Crystal; Symmetry; System; Method; Remark; Computed smallest direct gap [eV]; measured
rock-salt yttrium nitride; Fm-3m, cubic; (001) slab, t_film = 12.3 Å; DFT-LDA; doubtful: the gap is so narrow that the bands may be crossed or inverted; 0.144; bulk YN (Fm-3m): smallest direct gap 1.45 eV (powder, optical absorption edge)